DFT results

Compound; Space group; Case; Method; Remark; Result; expt.
Mg2SiGeN4; Pc; -0.75% equibiaxial strain in (010); HSE06@PBE; -; calculated VBM–CBM gap 4.90 eV; -
Ti2Cl3I3; Amm2; +1% uniaxial deformation along [100]; optB88-vdW; -; largest local magnetic moment (spin contribution) 0.001 Bohr magnetons; -
TaNiSi2; I4/mmm; -; PET-OMat-S (machine-learned potential); -; atomic volume 13.6 Å^3/atom; -
BiSbO4; P2_1/c; -1.5% equibiaxial strain in (001); SevenNet-l3i5+D3(BJ) (machine-learned potential); -; "E_strain 2.349 meV atom⁻¹; average in-plane stress (σ_xx + σ_yy)/2 (tensile > 0) -1.549 GPa"; -
CdZn5S4Se2; P3m1; -; MS2; -; calculated minimum direct band gap 1.736 eV; -
SnSeTe; P63mc; -; PBE+D3(BJ); -; atomic volume 27.2 Å^3/atom; -
YNbO4; P21; -; vdW-DF-cx; -; calculated VBM–CBM gap 2.74 eV; YNbO4 (C2/c): band gap 4.1 eV (powder, absorption edge and luminescence excitation)
GeSiO4; Cmmm; -; GGA-PBEsol; without LO-TO splitting; highest optical phonon frequency at Γ 871 1/cm; -